| Crystal | Space group | Case | Functional | Remark | Result | experiment |
|---|---|---|---|---|---|---|
| zinc-blende SiGe | F-43m | +1% uniaxial strain along [110], other dimensions held | r2SCAN meta-GGA | - | energy relative to the unstrained cell 1.069 meV/atom; uniaxial stress, positive in tension 1.740 GPa | - |
| SnHfSe3S | Cm | - | PET-OMat-S+D3(BJ) (machine-learned potential) | - | volume 25 Å³ per atom | - |
| AlSc2N3 | P-3m1 | - | r2SCAN meta-GGA | - | bulk modulus 228 GPa | - |
| ZrAg2RbKTe4 | P2 | - | GGA-PBEsol | - | formation energy -0.7 eV per atom | - |
| CaTe | P63/mmc | pressurized to 1.5 GPa | GGA-PBEsol | - | theoretical band gap 1.4 eV | CaTe (Fm-3m) at ambient pressure: optical gap = 4.1 eV |
| Al2Rh3Fe | P4/mmm | -3% axial strain in the [100] direction | SevenNet-l3i5 (machine-learned potential) | - | lowest optical phonon at the zone centre (negative if imaginary) 87.74 cm⁻¹ | - |
| TlScLi2S2Se2 | P1 | -1.5% axial strain in the [010] direction | DD-r2SCANH | - | theoretical band gap 3.0 eV | - |
| B2 AlPt | - | - | BEEF-vdW | without LO-TO splitting | highest zone-center phonon 209 cm⁻¹ | - |
| IrCuK2H6 | P-3m1 | biaxially strained by +0.5% in the (0001) plane | GGA-PBEsol | - | energy relative to the unstrained cell 0.030 meV/atom; mean in-plane stress, positive in tension 0.268 GPa | - |
| GaCu2BTe4 | I-4 | +1% axial strain in the [100] direction | rev-vdW-DF2 | - | volume 25 Å³ per atom | - |
| Mg2SrP2 | I4/mmm | - | GGA-PBEsol | doubtful | mean electronic relative permittivity 9.496; long-wavelength refractive index (mean over directions) 3.082 | - |
| purple plague (Al2Au) | Fm-3m | biaxially strained by -1.2% in the (001) plane | r2SCAN meta-GGA | - | density 7.742 g/cm³; mean distance to the nearest neighbour 2.596 Å; shortest distance from Al to its first shell of neighbours 2.596 Å; longest distance from Al to its first shell of neighbours 2.596 Å; strain normal to the (001) plane 1.581 % | unstrained Al2Au (fcc, Fm-3m): density = 7.71 g/cm³ (X-ray density from lattice constant) |